Computed values

When Fe$_3$Pt$_2$PdNi$_2$ (Pmmm, no. 47) is calculated with optB88-vdW, the density of states N(E) averaged over approximately E$_F$ ± 0.2 eV is 0.683 states/eV per atom, the spin polarisation in the vicinity of the Fermi level is -42.89 % and the largest on-site spin moment is 2.888 Bohr magnetons.
We ran r2SCAN+rVV10 on Mg$_4$Ta$_2$Ni$_3$Pd$_3$ (P4/mmm, no. 123) (on the lattice of Mg4Ta2Pd3Pt3) and found that its density of states N(E) averaged over approximately E$_F$ ± 0.4 eV is 0.565 states/eV per atom.
When Li3Sn (Fm-3m) is calculated with DFT-PBEsol, the crystallographic density D$_x$ is 3.369 g/cm3, the mean nearest-neighbor separation is 2.816 Å, the unit-cell edge length a is 6.504 Å and the mean distance between the lithium site and the 8 closest atoms is 2.816 Å.
When NaFeP (P4/nmm, no. 129) is calculated with DFT-PBEsol, the density of states N(E) averaged over approximately E$_F$ ± 0.2 eV is 0.419 states/eV per atom, the polycrystalline shear modulus in the Voigt-Reuss-Hill approximation is 42.54 GPa, the Young's modulus E in the Hill approximation is 102.1 GPa, the elastic constant C$_{11}$ is 160.2 GPa, the elastic constant C$_{12}$ is 54.75 GPa and the elastic constant C$_{13}$ is 29.40 GPa.
When VSn$_2$PtS$_8$ (P2/m, no. 10) (-3.6% uniaxial strain along [100]) is calculated with r2SCAN+SOC, the total magnetic moment per atom is 0.08 μB per atom.
We ran mBJ on Zn5SeTe4 (Cm) (+2% uniaxial strain along [001]) and found that its direction-averaged hole mass m$_h$ (harmonic mean) is 0.342 m_e.
When LaBiCu$_2$O$_4$ (P$\bar{3}$m1, no. 164) is calculated with SevenNet-l3i5 (machine-learned potential), the formation enthalpy is -1.60 eV/atom.
When VSiGe (P3$_1$12, no. 151) is calculated with DFT-PBEsol, the formation enthalpy is -0.40 eV/atom.
Experimentally, C2H16B9N (P21) has a volume of 8.97 Å³/atom (293 K, diffraction). We ran rVV10 on C$_2$H$_{16}$B$_9$N (P2$_1$, no. 4) and found that its V/N is 8.5 A^3/atom.
Experimentally, unstrained SiF4 (I-43m) has a volume of 15.83 Å³/atom (diffraction). We ran vdW-DF-C09 on SiF4 (C2/c) (+2% biaxial strain in the (001) plane) and found that its V/N is 12.0 A^3/atom.
In the lab, Ag3AuS2 (P4132) shows a volume of 19.13 Å³/atom (diffraction). We ran DFT-PBEsol on Ag$_3$AuS$_2$ (R32, no. 155) and found that its V/N is 22.7 A^3/atom.
We ran DFT-r2SCAN on Fe$_5$CoNi$_6$ (Immm, no. 71) (on the lattice of Fe5CoPt6) and found that its mean nearest-neighbor separation is 2.641 Å and its mean distance between the nickel site and the 12 closest atoms is 2.696 Å.